Computed values

At the MACE-MPA-0+D3(BJ) (machine-learned potential) level, ordered Ge0.5Si0.5O2 [Cmmm] shows a formation enthalpy of -2.38 eV/atom.

At the DFT-PBE level, CdZn5O6 [P3m1] shows a formation enthalpy of -1.34 eV/atom.

According to DFT-PBE, TiYO3 [Pm-3m] has a formation enthalpy of -2.98 eV/atom.

According to DFT-PBE, barium hexafluorostannate (BaSnF6) [R-3] has a formation enthalpy of -3.07 eV/atom.

At the PET-OMAD-S (machine-learned potential) level, BeCd2S2Se [P3m1] shows a formation enthalpy of -0.62 eV/atom.

At the PET-OMAD-S (machine-learned potential) level, CdY2S4 [I-42d] shows a formation enthalpy of -1.67 eV/atom.

According to optB88-vdW, ordered Mg0.5Cd0.25Zn0.25O [P4/mmm] has a formation enthalpy of -2.16 eV/atom.

According to DFT-PBEsol, Hf3Na2Cl8 [R-3m] has a formation enthalpy of -1.74 eV/atom.

According to DFT-PBEsol, ordered CsTlBr1.5Cl1.5 [Fmm2] has a formation enthalpy of -1.30 eV/atom.

At the DFT-PBE level, Ge3Sb4 [Fd-3m] shows a formation enthalpy of 0.30 eV/atom.

According to DFT-PBEsol, AgTe3 [Im-3m] has a formation enthalpy of -0.02 eV/atom.

At the DFT-PBEsol level, Be4CdSSe4 [Imm2] shows a formation enthalpy of -0.70 eV/atom.

At the SevenNet-l3i5 (machine-learned potential) level, Mn3FeNi12 [P4/mmm] shows a formation enthalpy of -0.09 eV/atom.

At the DFT (LDA) level, β-iron monoboride shows a formation enthalpy of -0.44 eV/atom. In experiments on it, the formation enthalpy is -71.2 kJ/mol, or -0.369 eV/atom (powder, 298 K).

At the DFT-PBEsol level, HgHf2N2 [P4mm] shows a formation enthalpy of -1.13 eV/atom.

At the DFT-PBEsol level, GaIn2AsSb2 [Imm2] shows a formation enthalpy of -0.10 eV/atom.

At the r2SCAN+D3(BJ) level, AsGaSe2Te [R3m] shows a formation enthalpy of -0.19 eV/atom.

At the DFT-PBE level, Co2HfSiGe [Pbcm] shows a formation enthalpy of -0.57 eV/atom.

According to PET-MAD-S 1.6 (machine-learned potential), InAgB4C4 [P2/m] has a formation enthalpy of 0.21 eV/atom.

At the PBE+U level, AlMnKF6 [Imma] shows a formation enthalpy of -3.43 eV/atom.

At the PET-OMat-S (machine-learned potential) level, Cu2AgSn [Fm-3m] shows a formation enthalpy of 0.05 eV/atom.

According to DFT-PBEsol, Cd3ScC [Pm-3m] has a formation enthalpy of 0.69 eV/atom.

At the AM05 level, ordered Ba0.5Ca0.5TiO3 [Amm2] shows a formation enthalpy of -3.25 eV/atom.

According to PET-OMat-S (machine-learned potential), In2B2SbP3 [Fmm2] has a formation enthalpy of 0.13 eV/atom.